First-principles data

tetragonal Mg5ZnO6 (P4/mmm), (001) in-plane biaxial strain of +2%
functional: PET-MAD-S 1.6 (machine-learned potential)
mean lattice thermal conductivity at 300 K: 14.41 W/(m K)
lattice thermal conductivity across the c axis at 300 K: 15.48 W/(m K)
lattice thermal conductivity along the c axis at 300 K: 12.27 W/(m K)
mean lattice thermal conductivity at 300 K with a single isotope of each element: 14.88 W/(m K)

SnHgS2 (R-3m)
functional: LDA
remark: doubtful: it relaxed to a cell whose proportions differ from the given one's by over 8%
bulk modulus: 36 GPa

monoclinic Rb3LiI8 (Cm)
functional: rev-vdW-DF2
volume: 46.7 Å³/atom

trigonal beryllium sulphide (P-3m1)
functional: HSE06+D3
volume: 15.8 Å³/atom

orthorhombic tantalum(V) oxide (Cmmm), +3.6% shear deformation between [100] and [010]
functional: r²SCAN
lowest optical phonon at the zone centre (negative if imaginary): -29.99 cm⁻¹

rhombohedral Sn2AsS (R-3m)
functional: GGA-PBEsol
density of states within about 0.2 eV of the Fermi level: 0.525 states/eV per atom
mean Fermi velocity: 6.749 10⁵ m/s

orthorhombic Ta2CSi (Pmc2_1)
functional: GGA-PBEsol
resistivity at 300 K: 69.3 μΩ cm

tetragonal Ga2SiSe (I-42d)
functional: HISS
volume: 22.9 Å³/atom

hexagonal PbHgSeTe (P-6m2), at the lattice parameters of SnHgSeTe
functional: r²SCAN
density of states within about 0.2 eV of the Fermi level: 0.176 states/eV per atom

Ta2VC (P63/mmc)
functional: SevenNet-0 (machine-learned potential)
elastic constant C44: 36.23 GPa
Poisson's ratio (Hill average): 0.396
longitudinal speed of sound in a polycrystal: 4.832 km/s
transverse speed of sound in a polycrystal: 2.008 km/s
elastic Debye temperature: 279.8 K

hexagonal CsLiTe (P-6m2)
functional: r²SCAN
electron effective mass: 0.32 m_e

cubic HfZn3 (Pm-3m)
functional: HSE
remark: doubtful: it includes the strain energy of another functional's geometry
formation energy: -0.17 eV/atom

Pt2NiAl3 (R3m)
functional: BLYP
density of states within about 0.2 eV of the Fermi level: 0.465 states/eV per atom

tetragonal CuMn2InTe4 (I-42m)
functional: B3LYP
magnetic moment: 0.00 μB/atom

cubic NaMgSb (F-43m)
functional: GGA-PBEsol
volume: 27.6 Å³/atom
expt.: NaMgSb (P4/nmm): volume = 27.57 Å³/atom (diffraction)

rhombohedral C5N4 (R3c)
functional: HSE06+D3
remark: without LO-TO splitting
highest zone-center phonon: 2447 cm-1

monoclinic Cs4Sn4Br5Cl7 (Pm)
functional: HSE
calculated band gap: 3.61 eV

orthorhombic calcium titanium oxide (Pnma)
functional: GGA-PBEsol
mean electronic relative permittivity: 6.285
long-wavelength refractive index (mean over directions): 2.507
expt.: electronic permittivity = 5.7 (single crystal, infrared reflectivity fit), refractive index = 2.34 (perovskite, at 589 nm)

tetragonal In2BPSb2 (I-4m2)
functional: r²SCAN
volume: 25.9 Å³/atom

rhombohedral Ba2AgCu (R3m), (11-20) in-plane biaxial strain of -3%
functional: BEEF-vdW
density of states within about 0.2 eV of the Fermi level: 0.738 states/eV per atom
mean Fermi velocity: 3.467 10⁵ m/s
energy relative to the unstrained cell: 6.949 meV/atom
mean in-plane stress, positive in tension: -0.912 GPa

orthorhombic BaPb3SbSe2Br (Immm)
functional: r²SCAN
remark: doubtful: the gap is so narrow that the bands may be inverted
hole mass (harmonic mean over directions): 0.169 m_e

triclinic Bi2Sb4O8Se (P-1)
functional: r²SCAN
remark: without LO-TO splitting
highest zone-center phonon: 700 cm-1

monoclinic In4BrCl3 (Cm)
functional: GGA-PBEsol
electron effective mass: 0.22 m_e

orthorhombic MgMn2Se2Te (Imm2)
functional: PBEsol+DMFT
remark: not the ground state
largest lasting moment of a d shell in the paramagnet: 4.834 μB
largest instantaneous moment of a d shell: 4.851 μB

2H-chromium disulfide (P6_3/mmc), +1.8% shear deformation between [11-20] and [0001]
functional: r²SCAN+D3(BJ)
calculated smallest direct gap: 0.972 eV

cubic potassium cesium antimonide
functional: DD-RSH-CAM
calculated smallest direct gap: 1.663 eV
expt.: band gap = 1.0 eV (cubic, p-type photocathode)

tetragonal Nb2PtPd (P4/mmm)
functional: HSE
calculated band gap: 0.00 eV

tetragonal SiGe (P4_322), uniaxial strain ε = +1.2% along [001]
functional: HSE
calculated smallest direct gap: 1.024 eV

tetragonal Cu4Si (I4/m), uniaxial strain ε = +0.75% along [001]
functional: OFR2
volume: 11.5 Å³/atom

orthorhombic Y2Si3Al3 (Pmmm)
functional: HSE
volume: 18.4 Å³/atom

Hf2IrPd (I4/mmm)
functional: HSE
formation energy: -0.91 eV/atom

Ti2InP (P63/mmc)
functional: HSE
remark: without LO-TO splitting
highest zone-center phonon: 442 cm-1